Simulation summary

We ran PBEsol+D3(BJ) on ordered In0.25Ga0.75P0.25Sb0.75 (space group #156) (uniaxially strained by -3% along [1-100]) and found that its mean density of states in a window of roughly ±0.2 eV centred on EF is 0.088 states/eV per atom.

When SrNbO3 (space group #140) is calculated with AM05, the mean density of states in a window of roughly ±0.2 eV centred on EF is 0.264 states/eV per atom.

When ordered Al0.25Ga0.75N (space group #215) is calculated with r2SCAN, the mass density is 5.427 g/cm3, the average distance from each atom to its closest neighbor is 1.914 Å, the lattice constant a is 4.472 Å, the Al–neighbour distance averaged over the 4 closest atoms is 1.892 Å and the Ga–neighbour distance averaged over the 4 closest atoms is 1.951 Å.

We ran HSE06 on ZrTiAg (space group #107) and found that its mean density of states in a window of roughly ±0.2 eV centred on EF is 0.367 states/eV per atom, its avg. Fermi velocity vF is 5.024 10⁵ m/s, its shear modulus (VRH average) is 51.71 GPa, its aggregate Young's modulus Y (VRH) is 134.4 GPa, its stiffness matrix element C11 is 186.8 GPa and its stiffness matrix element C12 is 57.00 GPa.

Experiment gives unstrained AgAuCl4 (C2/c) a volume of 24.88 Å³/atom (diffraction). When AgAuCl4 (space group #15) (biaxially strained by -1% in the (001) plane) is calculated with r²SCAN+D3(BJ)-ATM+SOC, the mean atomic volume is 24.4 Å³ per atom.

We ran PBEsol on In4SiO8 (space group #12) and found that its mean atomic volume is 13.0 Å³ per atom.

We ran PBEsol on TiNbV2N4 (space group P3m1) and found that its mean atomic volume is 10.8 Å³ per atom.

We ran RPA@PBEsol on TiPtTe4 (space group #164) (remark: doubtful: it includes the strain energy of another functional's geometry) and found that its formation energy from the elements is -0.58 eV/atom.

We ran LDA on RbTl2TaO4 (space group #8) and found that its reciprocal of the direction-averaged inverse hole effective mass is 1.511 m_e.

We ran PBEsol on TiNi2Al (space group P63/mmc) and found that its lowest optical phonon frequency at Γ (imaginary shown as negative) is 107.9 1/cm, its phonon-limited in-plane resistivity ρab at 300 K is 22.82 μΩ cm, its e-ph resistivity at 300 K (I ∥ c) is 26.98 μΩ cm, its EPC constant λ is 0.365 and its electron mean free path λ (300 K) is 4.683 nm.

When YScInN3 (space group #10) is calculated with r2SCAN (remark: doubtful), the conduction-band effective mass is 0.49 m_e.

When BaCa2LaAu (space group #123) is calculated with PBEsol, the mean density of states in a window of roughly ±0.2 eV centred on EF is 1.096 states/eV per atom, the shear modulus (VRH average) is 14.03 GPa, the aggregate Young's modulus Y (VRH) is 36.11 GPa, the stiffness matrix element C11 is 51.64 GPa, the stiffness matrix element C12 is 11.51 GPa and the stiffness matrix element C13 is 15.48 GPa.